First-principles data

TiPd<sub>14</sub>Sn in P4/mmm / r2SCAN / volume: 15.2 A^3/atom
LiYZn<sub>2</sub>Ge<sub>2</sub> in P-3m1 / r2SCAN / volume: 17.6 A^3/atom
HfTiAg2Ge4 in P4mm / r2SCAN / volume: 17.1 A^3/atom
ZnP<sub>2</sub>S<sub>6</sub> in C2/c / r2SCAN / volume: 22.1 A^3/atom
K<sub>5</sub>Ni<sub>3</sub>N<sub>3</sub> in P-62m / r2SCAN / volume: 21.7 A^3/atom
Rb<sub>2</sub>ZnPd<sub>2</sub>O<sub>6</sub> in C2/m / r2SCAN / volume: 14.5 A^3/atom
Ca2Au6Zn3 in R-3c / r2SCAN / volume: 19.6 A^3/atom
Cu<sub>2</sub>Au<sub>3</sub>Al in Cmmm / r2SCAN / volume: 14.9 A^3/atom
K<sub>4</sub>SrNp<sub>3</sub>O<sub>12</sub> in Im-3m / r2SCAN / volume: 16.1 A^3/atom
SmAsTe in Pnma / r²SCAN+rVV10 / volume: 26.1 A^3/atom; vs measured: volume = 25.89 Å³/atom (293 K, diffraction)
C<sub>14</sub>H<sub>18</sub>N<sub>2</sub>O<sub>4</sub> in P-1 / r²SCAN+rVV10 / volume: 8.2 A^3/atom
Ni<sub>12</sub>AlSi<sub>3</sub> in P4/mmm / r2SCAN / volume: 10.5 A^3/atom
Ca<sub>3</sub>Cu<sub>4</sub>Si<sub>4</sub> in Immm / r2SCAN / volume: 18.1 A^3/atom
SrIn<sub>2</sub>PaI<sub>8</sub> in P2/m / r²SCAN+rVV10 / volume: 46.0 A^3/atom
TlCeMo<sub>2</sub>O<sub>8</sub> in P-3m1 / r²SCAN+U / volume: 20.6 A^3/atom
Ba<sub>2</sub>LaF<sub>7</sub> in Cm / r2SCAN / volume: 16.7 A^3/atom
CoSi4 in I4/mmm / r2SCAN / volume: 13.9 A^3/atom
In<sub>5</sub>Ga<sub>2</sub>Sn<sub>4</sub> in C2/m / r2SCAN / volume: 25.8 A^3/atom
RhPtBi<sub>2</sub> in Pm / r2SCAN / volume: 21.1 A^3/atom
CaSc5S6 in C2/m / r2SCAN / volume: 18.4 A^3/atom
La6MgAg5 in Immm / r2SCAN / volume: 28.2 A^3/atom
NaNb<sub>2</sub>WO<sub>8</sub> in P-1 / r²SCAN+U / volume: 11.9 A^3/atom
Cr<sub>4</sub>ZnGeC<sub>2</sub> in P-6m2 / r2SCAN / volume: 12.0 A^3/atom
CrSbSe<sub>3</sub> in P2<sub>1</sub>/m / r²SCAN+rVV10 / volume: 24.2 A^3/atom